First-principles data

Q: What does SCAN give for Li2BaTa2O7 (I4/mmm) (+1.5% uniaxial strain along [110])?
A: The orientationally averaged effective hole mass (harmonic average) is 1.444 m_e.

Task: estimate the GFN1-xTB (tight binding) result for Mo4Se5S3 (Cm) (+1% uniaxial strain along [010]).
Answer: orientationally averaged effective hole mass (harmonic average) 1.245 m_e, strain energy per atom 0.737 meV atom⁻¹ and longitudinal stress in uniaxial tension (+) or compression (−) 1.206 GPa

Task: estimate the optB88-vdW result for h-boron nitride (+1% biaxial strain in the (0001) plane) (remark: doubtful).
Answer: orientationally averaged effective hole mass (harmonic average) 0.961 m_e

Task: estimate the r²SCAN result for BiCuSeO (P4/nmm).
Answer: orientationally averaged effective hole mass (harmonic average) 0.609 m_e
Experiment gives it a hole mass of 0.6 m_e (powder).

Q: What does r²SCAN give for Pb6SiO8 (P6_3mc) (remark: doubtful)?
A: The orientationally averaged effective hole mass (harmonic average) is 2.568 m_e.

Task: estimate the GGA-PBE result for KSc2TaO6 (P4mm) (remark: doubtful).
Answer: orientationally averaged effective hole mass (harmonic average) 1.854 m_e

Q: What does WC give for PbTi2GeO6 (P4mm)?
A: The orientationally averaged effective hole mass (harmonic average) is 0.651 m_e.

Task: estimate the r2SCAN+D4 result for SiSbAsO7 (P6_3).
Answer: orientationally averaged effective hole mass (harmonic average) 3.021 m_e

Task: estimate the LDA result for a two-dimensional structure of gallium monosulfide (GaS) (remark: doubtful).
Answer: orientationally averaged effective hole mass (harmonic average) 3.291 m_e

Q: What does GGA-PBEsol give for Mg2Zn3O5 (Imm2) (+1% biaxial strain in the (010) plane, other dimensions held)?
A: The orientationally averaged effective hole mass (harmonic average) is 1.177 m_e, the strain energy per atom is 2.013 meV atom⁻¹ and the mean biaxial stress (tension positive) is 2.984 GPa.

Task: estimate the r²SCAN result for In2GaAlP4 (P-4m2) (+0.5% biaxial strain in the (001) plane).
Answer: orientationally averaged effective hole mass (harmonic average) 0.243 m_e, strain energy per atom 0.376 meV atom⁻¹ and mean biaxial stress (tension positive) 0.563 GPa

Task: estimate the GGA-PBEsol result for In3P2As (I-4m2) (remark: doubtful: the gap is so narrow that the bands may be inverted).
Answer: orientationally averaged effective hole mass (harmonic average) 0.051 m_e

Task: estimate the GGA-PBEsol result for ordered Al0.5Ga1.5O3 (R3) (+3% biaxial strain in the (0001) plane, other dimensions held).
Answer: orientationally averaged effective hole mass (harmonic average) 1.616 m_e

Q: What does LDA give for a two-dimensional structure of ordered InSe0.5S0.5 (+2% uniaxial strain in its plane, at right angles to a shortest lattice vector) (remark: doubtful)?
A: The orientationally averaged effective hole mass (harmonic average) is 2.877 m_e.

Q: What does r2SCAN+D4 give for ordered AlSe0.75S0.25 (P3m1)?
A: The orientationally averaged effective hole mass (harmonic average) is 0.573 m_e.

Q: What does GGA-PBE give for cadmium pyroborate (Cd2B2O5) (P-1) (+1.5% biaxial strain in the (010) plane, other dimensions held) (remark: doubtful)?
A: The orientationally averaged effective hole mass (harmonic average) is 3.658 m_e.